First-principles data

LuSi2NbO8 (space group I-4m2, no. 119), biaxially strained by +2.4% in the (100) plane
functional: PBEsol
electron effective mass m*: 2.01 m_e

Ga2PAs (space group P3m1)
functional: GW (G0W0 from PBE)
calculated energy gap: 1.40 eV
experimental value: Ga2PAs (alloy, F-43m): band gap 2.0 eV (300 K)

HfZrS4, sheet, -1.5% biaxial strain in its plane
functional: r²SCAN
average nearest-neighbour interatomic distance: 2.537 Å
geometric thickness (center to center of the outermost atoms): 2.941 Å
shortest bond length from Hf to its first coordination sphere: 2.527 Å
distance from hafnium to the furthest atom in its first coordination sphere: 2.534 Å

Sn2Ag3Pd3 (space group R-3m, no. 166)
functional: PET-OMat-S (machine-learned potential)
single-crystal elastic constant C11: 160.2 GPa
single-crystal elastic constant C12: 98.74 GPa
single-crystal elastic constant C13: 58.70 GPa
single-crystal elastic constant C33: 117.1 GPa
single-crystal elastic constant C44: 15.07 GPa

CrF2 (space group P21/c), +2.4% biaxial strain in the (100) plane
functional: r2SCAN+rVV10
highest spin magnetic moment among all atomic sites: 3.109 μ_B
strain energy Es: 4.224 meV atom⁻¹
average in-plane stress (tensile positive): 2.410 GPa
experimental value: unstrained CrF2 (P21/c): ordered moment 3.96 μB (for Cr, 4.2 K)

manganese iodide (MnI2), nanosheet, same cell size and shape as MgI2
functional: WC
magnetic moment: 1.67 Bohr magnetons per atom

KSbSe2 (space group P2/c, no. 13)
functional: PET-MAD-S 1.6 (machine-learned potential)
wavenumber of the lowest-lying optical phonon at the Brillouin zone centre (negative if imaginary): 23.65 cm^-1

AlV2O4 (space group Fd-3m), started as Imma
functional: r²SCAN
remark: not the ground state; doubtful: the cell's symmetry or starting geometry may have kept it from a lower structure
shortest V–X distance (X any atom): 2.077 Å

delta-titanium mononitride, ε_[001] = +0.8%, uniaxial
functional: PET-MAD-S 1.6 (machine-learned potential)
strain energy Es: 0.857 meV atom⁻¹
axial stress under uniaxial loading (tensile positive): 3.738 GPa

AlB3P4 (space group P-43m, no. 215)
functional: LDA
calculated smallest valence-to-conduction band gap at the same k-point: 0.864 eV

ZnLi6S4 (space group P63mc, no. 186)
functional: r²SCAN
mh* (harmonic average over directions): 0.745 m_e

β-silicon nitride, P63/m symmetry prior to optimization
functional: HSE06
calculated energy gap: 5.70 eV
experimental value: Si3N4 (amorphous): band gap 5.0 eV (298 K)

AgHF2 (space group R-3m), at 12 GPa
functional: PBEsol
wavenumber of the lowest-lying optical phonon at the Brillouin zone centre (negative if imaginary): 26.72 cm^-1
average high-frequency dielectric constant: 3.725

ZnHg2Te3 (space group C2, no. 5)
functional: PBE
calculated energy gap: 0.64 eV

InN (space group F-43m)
functional: GFN1-xTB (tight binding)
G_VRH: 30.73 GPa
E_VRH: 81.44 GPa
energy difference ΔE with respect to the wurtzite phase: -9.61 meV atom⁻¹
νH: 0.325
Vickers hardness (empirical model): 4.641 GPa
longitudinal wave velocity of the polycrystalline aggregate: 4.392 km/s
experimental value: InN (P63mc): Vickers hardness 11.2 GPa

SnAg3 (space group Fm-3m, no. 225)
functional: PBEsol
mean atomic volume: 18.2 Å3/atom
experimental value: SnAg3 (Pmmn): volume 18.49 Å³/atom (diffraction)

InGaPAs (space group P3m1), +2.4% biaxial strain in the (0001) plane
functional: r²SCAN
strain energy Es: 11.71 meV atom⁻¹
average in-plane stress (tensile positive): 3.169 GPa

Bi2Hg3 (space group Pn-3m, no. 224)
functional: SevenNet-0 (machine-learned potential)
mean atomic volume: 36.0 Å3/atom

Pt8GeSi3 (space group Pm)
functional: PBEsol
mean atomic volume: 14.7 Å3/atom

CdZrTa2O8 (space group Cm)
functional: PBEsol
remark: doubtful: it includes the strain energy of another functional's geometry
formation energy per atom: -2.69 eV per atom

Zr3N2O3 (space group Cmcm, no. 63), +1% strain along [001], no Poisson relaxation
functional: PBE0@PBE
calculated smallest valence-to-conduction band gap at the same k-point: 5.176 eV

CdGa2S4 (space group Fd-3m)
functional: PBEsol
single-crystal elastic constant C44: 48.53 GPa
νH: 0.353

MoZrHf2N4 (space group P4mm, no. 99)
functional: PBEsol
density of states within about 0.2 eV of the Fermi energy: 0.479 states/eV per atom

MoWTe4, nanosheet, uniaxially strained by +3% along a shortest lattice vector
functional: PBE
remark: doubtful: the k-points may have missed a band edge, or a crossing of bands
mh* (harmonic average over directions): 0.525 m_e

SnGe7 (space group Amm2, no. 38), ε_[100] = +1%, uniaxial
functional: GFN1-xTB (tight binding)
calculated energy gap: 0.00 eV
experimental value: SnGe7 (alloy, Fd-3m): band gap 0.46 eV (film, 295 K, photoluminescence peak)

CaCu5-type Co5La, under an applied pressure of 6 GPa
functional: MACE-MPA-0 (machine-learned potential)
mean atomic volume: 14.0 Å3/atom
experimental value: Co5La (P6/mmm) at ambient pressure: volume 14.96 Å³/atom (diffraction)

RuSrBaO4 (space group I4mm, no. 107), biaxially strained by -1% in the (001) plane
functional: PBE
density of states within about 0.2 eV of the Fermi energy: 0.531 states/eV per atom
strain energy Es: 2.497 meV atom⁻¹
average in-plane stress (tensile positive): -2.962 GPa

Pb8Eu2BaLi4 (space group C2/m, no. 12)
functional: PBE+U
magnetic moment: 0.94 Bohr magnetons per atom

gadolinium oxyselenide (Gd2O2Se) (space group P-3m1, no. 164)
functional: SevenNet-l3i5+D3(BJ) (machine-learned potential)
mean atomic volume: 17.8 Å3/atom
experimental value: volume 17.81 Å³/atom (diffraction)

FeVSb (space group F-43m, no. 216), same cell size and shape as NbFeSb
functional: PBE
wavenumber of the lowest-lying optical phonon at the Brillouin zone centre (negative if imaginary): 172.0 cm^-1

BiAuPdSn (space group P3m1)
functional: PBEsol
in-plane ρλ product: 9.569 10⁻¹⁶ Ω m²
(ρλ)_c: 13.90 10⁻¹⁶ Ω m²

Mg3SiGe2N6 (space group P31m, no. 157), P31m chemical order, 67% hetero-pairs
functional: PBEsol
mean atomic volume: 11.6 Å3/atom